Computed values

crystal & symmetry & system & theory & remark & result & expt. \\
\hline
Li7VAs4 & C2/c & +1.2% shear strain between [100] and [010] & PET-MAD-S 1.6 (machine-learned potential) & - & strain energy per atom 0.203 meV/atom; shearing stress (τ) 0.316 GPa & - \\
C54 TiSi2 & Fddd & -1% uniaxial strain along [001] & GGA-PBEsol & - & a 4.780 angstrom; b-axis lattice constant 8.196 angstrom; lattice parameter c 8.423 angstrom; density 4.188 g/cm3; ⟨d$_{NN}$⟩ 2.510 angstrom; shortest Ti–X distance (X in the first shell) 2.522 angstrom & TiSi2 (Fddd): a = 4.8, b = 8.27, c = 8.55 Å (quoted from Rosenkranz and Frommeyer, on the paper's own axes); unstrained TiSi2 (Fddd): density 4.07 g/cm³ \\
Ti-Nb-Rh-Al compound TiNb$_3$Rh$_6$Al$_2$ & P$\bar{3}$m1 & - & LAK & - & D(E) averaged from about 0.4 eV below to about 0.4 eV above E$_F$ 0.746 states/eV per atom & - \\
bct Sn & I4/mmm & uniaxially strained by -1.2% along [100] & r²SCAN & - & average volume per atom 27.0 Å³/atom & unstrained Sn (I4/mmm): volume 29.51 Å³/atom (diffraction) \\
ordered In$_{0.5}$Ga$_{0.5}$Se & - & sheet & GGA-PBEsol & without LO-TO splitting & highest-frequency Γ mode without LO–TO splitting 273 1/cm & - \\
monoclinic Ru$_2$WNbO$_8$ & P2/m & +0.8% biaxial strain in the (100) plane & GGA-PBE & - & longest Nb bond length in the first coordination shell 2.013 angstrom; (100) out-of-plane strain -1.155 % & - \\
ScInAlN$_3$ (scandium indium aluminum nitride) & P3m1 & biaxial ε$_∥$ = +0.5%, (0001) plane & WC & - & calculated minimum direct band gap 2.234 eV & - \\
ordered Sn$_{0.5}$Si$_{0.5}$O$_2$ & F$\bar{4}$3m & - & PBEsol+U & - & calculated band gap 2.93 eV & - \\
MgSO & R3m & (0001) plane strained biaxially by +1.6%, remaining dimensions unchanged & GGA-PBEsol & - & strain energy per atom 3.472 meV/atom; average in-plane stress (σ$_{xx}$ + σ$_{yy}$)/2 (tensile > 0) 2.510 GPa & - \\
Li$_2$TaNbO$_6$ (lithium tantalum niobium oxide) & R3 & biaxial ε$_∥$ = +2.4%, (0001) plane & DFT-LDA & doubtful & m$_e$* 1.26 m0 & - \\
Ge$_2$ZrNbO$_6$ & P4/mmm & - & GGA-PBE & - & density 5.221 g/cm3; ⟨d$_{NN}$⟩ 2.174 angstrom; a 4.079 angstrom; lattice parameter c 8.132 angstrom; average Nb-site bond length (6 nearest neighbors) 2.015 angstrom & - \\
ordered Sn$_{0.5}$Ge$_{0.25}$Si$_{0.25}$ & Pm & - & GGA-PBE & - & a 7.507 angstrom; b-axis lattice constant 4.335 angstrom; lattice parameter c 10.63 angstrom; density 4.869 g/cm3; ⟨d$_{NN}$⟩ 2.550 angstrom; β angle of the conventional unit cell 90.21 deg & - \\
CdHg$_2$STe$_2$ & Imm2 & cell parameters taken from Hg$_2$ZnSTe$_2$ & GGA-PBEsol & without LO-TO splitting & highest-frequency Γ mode without LO–TO splitting 275 1/cm & - \\
ErS & F-43m & - & GGA-PBE & - & a 6.222 angstrom; density 5.497 g/cm3; ⟨d$_{NN}$⟩ 2.694 angstrom; shortest Er–X distance (X in the first shell) 2.694 angstrom; longest Er bond length in the first coordination shell 2.694 angstrom & ErS (Fm-3m): density 8.38 g/cm³ \\
PbMnI4 & R-3m, No. 166 & +0.5% biaxial strain in the (0001) plane & DFT-LDA & - & magnetic moment per atom 0.83 μ_B/atom & - \\
CaSrSn$_2$O$_6$ (calcium strontium tin oxide) & P4/mmm & pressure: 4 GPa & GGA-PBEsol & - & a 5.674 angstrom; lattice parameter c 4.010 angstrom; density 5.930 g/cm3; ⟨d$_{NN}$⟩ 2.170 angstrom; shortest Sn–X distance (X in the first shell) 2.005 angstrom; longest Sn bond length in the first coordination shell 2.006 angstrom & - \\
SnSi5C4Ge2 & P3m1 & - & GGA-PBEsol & - & a 3.380 angstrom; lattice parameter c 17.30 angstrom; density 4.388 g/cm3; ⟨d$_{NN}$⟩ 1.982 angstrom & - \\
wurtzite InP & P6$_3$mc & - & GGA-PBEsol & - & frequency of the lowest Γ-point optical mode (negative values denote imaginary frequencies) 51.98 1/cm & - \\
InSbSe2Te & R3m & - & PET-OMAD-S+D3(BJ) (machine-learned potential) & - & Hill shear modulus 17.05 GPa; Hill Young's modulus E$_H$ 46.00 GPa; C$_{11}$ 79.81 GPa; C$_{12}$ 38.47 GPa; C$_{13}$ 41.08 GPa; C$_{33}$ 59.75 GPa & - \\
NbRu2IrO8 & Imm2 & - & r²SCAN & - & average volume per atom 10.9 Å³/atom & - \\
HfSnZr2O6Te2 & Fmm2 & - & DFT-LDA & doubtful & D(E) averaged from about 0.4 eV below to about 0.4 eV above E$_F$ 0.147 states/eV per atom & - \\
W$_3$VCN$_3$ & Cm & - & GGA-PBEsol & - & average volume per atom 10.9 Å³/atom & - \\
ordered Mg$_{0.5}$Zn$_{0.5}$O & Ima2 & uniaxially strained by +2.25% along [010] & MACE-MPA-0 (machine-learned potential) & - & average volume per atom 12.4 Å³/atom & - \\
PtNiGe2 & Pmn21 & -0.5% biaxial strain in the (001) plane & PET-OMat-S (machine-learned potential) & - & strain energy per atom 0.426 meV/atom; average in-plane stress (σ$_{xx}$ + σ$_{yy}$)/2 (tensile > 0) -0.907 GPa & - \\